{"compound": "tetragonal La₂ZnSi", "space_group": "No. 123", "method": "PBEsol", "enthalpy of formation [eV/atom]": -0.5}
{"compound": "Na2SnBrI3", "space_group": "I4mm", "system": "at 1.5 GPa", "method": "HSE06", "calculated smallest direct gap [eV]": 0.971, "harmonic average of the effective mass of holes over crystal directions [m₀]": 0.095}
{"compound": "MgBi2O6", "space_group": "P-421m", "method": "r²SCAN", "mean atomic volume [Å³ per atom]": 13}
{"compound": "kesterite-type CZTSe", "system": "(110) plane strained biaxially by +0.75%", "method": "PBEsol", "mean atomic volume [Å³ per atom]": 23, "measured": "unstrained Cu2ZnSnSe4 (I-42m): volume 22.93 Å³/atom (diffraction)"}
{"compound": "chalcopyrite beryllium silicon nitride", "method": "HSE06@PBE", "calculated band gap [eV]": 4.9}
{"compound": "tetragonal LaNi₄Al₂", "space_group": "No. 139", "method": "BEEF-vdW", "mean atomic volume [Å³ per atom]": 15}
{"compound": "tetragonal Rb₂CuBr₇", "space_group": "No. 139", "method": "HSE06", "mean atomic volume [Å³ per atom]": 36}
{"compound": "Lu2Fe2O3Se2", "space_group": "I4/mmm", "method": "MACE-MPA-0 (machine-learned potential)", "incompressibility [GPa]": 74}
{"compound": "trigonal CoNi₂Sn₃", "space_group": "No. 164", "method": "HSE06", "remark": "doubtful: it relaxed to a cell whose proportions differ from the given one's by over 8%", "DOS near E_F (about ±0.2 eV) [states/eV per atom]": 0.258, "Hill shear modulus [GPa]": 28.74, "aggregate Young's modulus Y (VRH) [GPa]": 79.49, "stiffness matrix element C11 [GPa]": 202.6, "stiffness matrix element C12 [GPa]": 129.6, "stiffness matrix element C13 [GPa]": 101.6}
{"compound": "monoclinic Fe₂Pt₃Co₇", "space_group": "No. 12", "method": "EAM (force field)", "lowest optical-branch frequency at the BZ center (negative for an imaginary mode) [cm^-1]": 71.82}
{"compound": "rhombohedral CdS (cadmium sulphide)", "space_group": "No. 160", "system": "uniaxial strain ∥ [1-100]: +3%", "method": "PBEsol", "calculated smallest direct gap [eV]": 0.991, "measured": "unstrained CdS (wurtzite, P63mc): band gap 2.42 eV (at Γ)"}
{"compound": "orthorhombic Cu₅AuAg₂In₆Sn₂", "space_group": "No. 42", "system": "(010) plane strained biaxially by -1.2%", "method": "PBEsol", "remark": "doubtful", "DOS near E_F (about ±0.4 eV) [states/eV per atom]": 0.304, "strain energy [meV atom⁻¹]": 2.017}
{"compound": "cubic Ca₂Au₆In", "space_group": "No. 225", "method": "vdW-DF-cx", "calculated band gap [eV]": 0.0}
{"compound": "monoclinic C₂H₁₂Ga₂N₂", "space_group": "No. 14", "method": "rMS-RPBEl", "remark": "doubtful", "harmonic average of the effective mass of holes over crystal directions [m₀]": 2.585}
{"compound": "rhombohedral LaTlSeTe", "space_group": "No. 160", "method": "PBEsol", "effective mass of electrons [m₀]": 0.92}
{"compound": "monoclinic RbLiCuP", "space_group": "No. 11", "method": "HSE06", "effective mass of electrons [m₀]": 0.36}
{"compound": "cubic SrVO₃", "method": "r2SCAN+SOC", "magnetization M [μB per atom]": 0.2}
{"compound": "ZrNbZn6", "space_group": "Amm2", "method": "HISS", "remark": "doubtful: it includes the strain energy of another functional's geometry", "energy relative to the ordered P4/mmm structure [meV atom⁻¹]": 2.473}
{"compound": "hexagonal Mn₅Co", "space_group": "No. 189", "method": "PET-OMat-S (machine-learned potential)", "mean atomic volume [Å³ per atom]": 11}
{"compound": "triclinic AgAuIn₂Te₈", "space_group": "No. 2", "method": "PET-MAD-S 1.6 (machine-learned potential)", "remark": "doubtful: it relaxed to a cell whose proportions differ from the given one's by over 8%", "mean atomic volume [Å³ per atom]": 31}
{"compound": "monoclinic W₂MoS₄Te₂", "space_group": "No. 8", "method": "HSE06+D3(BJ)", "calculated smallest direct gap [eV]": 1.849}
{"compound": "orthorhombic HfCoNiSi₂", "space_group": "No. 66", "system": "(001) plane strained biaxially by -1.2%", "method": "r²SCAN", "DOS near E_F (about ±0.2 eV) [states/eV per atom]": 0.526, "strain energy [meV atom⁻¹]": 5.054, "direction-averaged in-plane stress σ_ip (positive for tension) [GPa]": -5.041}
{"compound": "cubic LiLuNiGe", "space_group": "No. 216", "method": "HSE06", "mean atomic volume [Å³ per atom]": 15}
{"compound": "monoclinic In₂BiO₅", "space_group": "No. 15", "method": "MACE-MPA-0 (machine-learned potential)", "lowest optical-branch frequency at the BZ center (negative for an imaginary mode) [cm^-1]": 74.38}
{"compound": "hexagonal CeCo₃B₂", "space_group": "No. 191", "method": "RPA@r2SCAN", "remark": "doubtful: it includes the strain energy of another functional's geometry", "enthalpy of formation [eV/atom]": -0.4}
{"compound": "Co3Ir2Si5", "space_group": "C2/m", "system": "-1.6% uniaxial strain along [100]", "method": "r²SCAN", "lattice parameter a [Å]": 12.84, "lattice parameter b [Å]": 3.643, "lattice parameter c [Å]": 5.338, "mass per unit volume [g/cm³]": 9.816, "average nearest-neighbor distance [Å]": 2.315, "smallest first-neighbour distance of iridium [Å]": 2.363}
{"compound": "Fe6GaIn", "space_group": "P4/mmm", "method": "r2SCAN+SOC", "magnetization M [μB per atom]": 1.9}
{"compound": "trigonal LuScGa₂O₆", "space_group": "No. 147", "method": "PBEsol", "calculated smallest direct gap [eV]": 2.703}
{"compound": "cubic KYbBr₃", "space_group": "No. 221", "system": "(111) plane strained biaxially by -0.75%", "method": "ωB97X", "remark": "4f levels left out", "calculated band gap [eV]": 9.4}
{"compound": "cubic YAgCuSn", "space_group": "No. 216", "method": "rSCAN", "remark": "doubtful", "avg. Fermi velocity v_F [10⁵ m/s]": 8.717}
{"compound": "cubic CmPt₂", "space_group": "No. 227", "method": "HSE06", "mean atomic volume [Å³ per atom]": 19}
{"compound": "Hf2Cu2GaSiAs2", "space_group": "P-4m2", "method": "HISS", "calculated band gap [eV]": 0.0}